Calculations on NiP2O6 (C2/m) with HSE06 yield a calculated E<sub>g</sub> of 5.31 eV.

With rev-vdW-DF2, we obtain for BaAl (Imma) a calculated E<sub>g</sub> of 0.00 eV.

Calculations on NbCoSi<sub>2</sub> (P4/nmm) with HSE12s yield a calculated E<sub>g</sub> of 0.00 eV.

With MS2, we obtain for GeTiO4 (Cmmm) a calculated E<sub>g</sub> of 1.67 eV.

Calculations on Rb<sub>5</sub>CuSbAs (R3m) (using the Cs<sub>5</sub>CuSbAs cell parameters) with HSE06 yield a calculated E<sub>g</sub> of 0.78 eV.

Calculations on IrSbSe (P213) (on the lattice of IrSbS) with evGW0@r²SCAN yield a calculated E<sub>g</sub> of 1.34 eV.

With evGW@r²SCAN, we obtain for BaMoO<sub>4</sub> (Cmcm) a calculated E<sub>g</sub> of 7.44 eV. Experimentally, BaMoO4 (scheelite, I41/a) has an optical gap of 4.5 eV (powder, ball-milled 5 h at 500 rpm, crystallite size 24 nm, UV-Vis absorption).

Calculations on W2Si3C5 (R3m) with revTPSS yield a calculated E<sub>g</sub> of 0.00 eV.

With PBEsol, we obtain for rock-salt SrS (-0.8% axial strain in the [111] direction) a calculated E<sub>g</sub> of 2.26 eV. Experiment gives unstrained SrS (Fm-3m) a band gap of 4.1 eV.

With PBEsol, we obtain for inverse spinel Zn2SnO4 (Imma) a calculated E<sub>g</sub> of 0.92 eV.

With vdW-DF-C09, we obtain for CdRhF<sub>6</sub> (R-3) a calculated E<sub>g</sub> of 0.00 eV.

With PBEsol, we obtain for CsKS<sub>2</sub> (Imm2) a calculated E<sub>g</sub> of 1.78 eV.

With optB88-vdW, we obtain for Y<sub>2</sub>ScInN<sub>4</sub> (R3m) a calculated E<sub>g</sub> of 0.89 eV.

Calculations on MoCu<sub>3</sub> (Pmm2) with HISS yield a calculated E<sub>g</sub> of 0.00 eV.

Calculations on Ta<sub>2</sub>InAl (I-4m2) with LDA yield a calculated E<sub>g</sub> of 0.00 eV.

Calculations on Ba<sub>2</sub>Cd<sub>2</sub>O<sub>2</sub>SeTe (P3m1) (using the Ba<sub>2</sub>Zn<sub>2</sub>O<sub>2</sub>SeTe cell parameters) with HSE06 yield a calculated E<sub>g</sub> of 1.91 eV.

With GW (G0W0@PBEsol), we obtain for K2BaMo2O8 (R-3m) a calculated E<sub>g</sub> of 6.93 eV.

Calculations on chalcostibite CuSbS<sub>2</sub> (biaxial ε<sub>∥</sub> = -0.5%, (001) plane) with HSE06 yield a calculated E<sub>g</sub> of 1.64 eV. Experiment gives unstrained CuSbS2 (Pnma) a band gap of 1.5 eV (approximate).

Calculations on ZrSnS<sub>3</sub>Se (P3m1) with BEEF-vdW yield a calculated E<sub>g</sub> of 0.80 eV.

Calculations on Rb<sub>2</sub>NaKH<sub>4</sub> (Cmmm) with r²SCAN yield a calculated E<sub>g</sub> of 2.99 eV.

Calculations on LiGaS<sub>2</sub> (I-42d) with QSGW yield a calculated E<sub>g</sub> of 5.37 eV. In experiments on LiGaS2 (orthorhombic Pna21), the band gap is 4.15 eV (single crystal, optical absorption).

Calculations on BaO4Br2 (Ccce) with HSE06+D3 yield a calculated E<sub>g</sub> of 3.42 eV.

Calculations on HfSnS<sub>4</sub> (P-3m1) with HSE06+D3(BJ) yield a calculated E<sub>g</sub> of 1.91 eV.

Calculations on Y<sub>3</sub>PSe<sub>2</sub> (C2/m) with N12 yield a calculated E<sub>g</sub> of 0.00 eV.